compound	symmetry	case	measured	functional	remark	result
AuCuFe2O4	P-6m2	-	-	r2SCAN	-	net spin moment 1.25 Bohr magnetons per atom
NbVB2	Amm2, no. 38	-	-	rVV10	-	electronic density of states near the Fermi level (within about 0.4 eV) 0.305 states/eV per atom
C18H19I2FeN6O3S2	Cc, no. 9	-	-	optPBE-vdW	doubtful	atomic volume 12.0 A^3/atom
La3BiSe2	P-3m1, no. 164	at 1 GPa	-	vdW-DF2	-	atomic volume 33.3 A^3/atom
Hg5SSeTe3	R3m	+0.8% biaxial strain in the (0001) plane	-	PBEsol	-	calculated band gap E_g 0.00 eV
AuTePSe	R3m, no. 160	-	-	HSE06	-	calculated band gap E_g 0.28 eV
CH6F6N3As	R-3m, no. 166	-	-	r2SCAN+D4	-	formation enthalpy -1.29 eV/atom
InGaPSb	P3m1, no. 156	-	-	HSE06	-	formation enthalpy -0.28 eV/atom
MgBeZn4S6	Cm, no. 8	uniaxial strain ε = -1% along [100]	-	HSE06	-	atomic volume 19.2 A^3/atom
Na2ZnSnS4	I-42m	-	-	HSE06	-	reflectivity at 589 nm 13.88 %; index of refraction at 589 nm 2.188; Im(ñ) at 589 nm 0.000; index of refraction at 193 nm 2.472; Im(ñ) at 193 nm 1.276
Ti2AlN MAX phase	-	-	-	BLYP	-	electronic density of states near the Fermi level (within about 0.2 eV) 0.474 states/eV per atom
CoAg2CuIn2	P3m1, no. 156	-	-	PBEsol	-	calculated band gap E_g 0.00 eV
bixbyite-type Fe2O3	-	-	highest zone-centre phonon = 635 cm⁻¹ (powder, Raman)	SevenNet-0 (machine-learned potential)	without LO-TO splitting	ω_max(Γ) 519 1/cm
Mn2Hf2CSi2	I4/mmm, no. 139	-	-	r2SCAN	doubtful	atomic volume 13.6 A^3/atom
CBr2S4	Pna21	-	-	PBEsol	doubtful: it includes the strain energy of another functional's geometry	formation enthalpy 0.00 eV/atom
GeIrF6	P-3, no. 147	-	-	PBEsol	-	atomic volume 13.2 A^3/atom
HgZnSeTe	P3m1, no. 156	-	-	LDA	doubtful: it includes the strain energy of another functional's geometry	formation enthalpy -0.25 eV/atom
FeI3	P63/mcm, no. 193	lattice parameters set to RuI3 values	-	r2SCAN+rVV10	-	net spin moment 1.24 Bohr magnetons per atom
SnCd3SeTe3	R3m, no. 160	-	-	r2SCAN	-	hole effective mass m_h* harmonically averaged over directions 1.456 mₑ
Hf4Ni3	P6/mmm, no. 191	-	-	LDA	-	atomic volume 15.4 A^3/atom
wurtzite-derived Mg2PN3	-	uniaxial strain ε = +0.75% along [001]	-	PBEsol	-	strong-absorption onset (α = 10 μm⁻¹) 4.928 eV; reflectivity at 589 nm 13.63 %; index of refraction at 589 nm 2.171; Im(ñ) at 589 nm 0.000; index of refraction at 193 nm 2.569; Im(ñ) at 193 nm 0.943
Ag2SnP2	P-3m1	-	-	PET-MAD-S 1.6 (machine-learned potential)	-	Voigt–Reuss–Hill shear modulus 18.28 GPa; polycrystalline Young's modulus (Hill) 50.87 GPa; single-crystal elastic constant C11 88.31 GPa; single-crystal elastic constant C12 77.43 GPa; single-crystal elastic constant C13 66.85 GPa; single-crystal elastic constant C33 104.7 GPa
Pd3Al	P63/mmc, no. 194	-	-	MACE-MPA-0 (machine-learned potential)	-	Voigt–Reuss–Hill shear modulus 25.16 GPa; polycrystalline Young's modulus (Hill) 71.58 GPa; single-crystal elastic constant C11 214.2 GPa; single-crystal elastic constant C12 135.4 GPa; single-crystal elastic constant C13 111.6 GPa; single-crystal elastic constant C33 244.3 GPa
C6H12N2PdS4	P-1, no. 2	at 6 GPa	-	DD-r2SCANH	-	calculated minimum vertical band gap 4.051 eV
In2Al3AsP4	R3m, no. 160	-	-	r2SCAN-L	-	atomic volume 22.9 A^3/atom
Cs2Ca2PAs	P4mm, no. 99	-	-	PBEsol	-	bulk modulus K 23 GPa
CsLaSeTe	R3m	on the lattice of CsLaSTe	-	HSEsol	-	calculated band gap E_g 2.16 eV
Y2Au5P2	P4/mmm, no. 123	-	-	PBEsol	-	formation enthalpy -0.54 eV/atom
C7H3F2N	P21/m, no. 11	at 2 GPa	-	GW (G0W0 from PBE)	-	calculated minimum vertical band gap 5.614 eV
As3N5	C2/c, no. 15	at 20 GPa	-	PBEsol+D3(BJ)	-	calculated band gap E_g 1.34 eV
NdY2O4Cl	P4/mmm, no. 123	-	-	r2SCAN	doubtful: the cell isn't fully relaxed	largest atomic spin magnetic moment 2.660 μB
CsSbF4	C2, no. 5	-	CsSbF4 (Pbam): volume = 20.03 Å³/atom (diffraction)	LDA	doubtful: it relaxed to a cell whose proportions differ from the given one's by over 8%	atomic volume 19.2 A^3/atom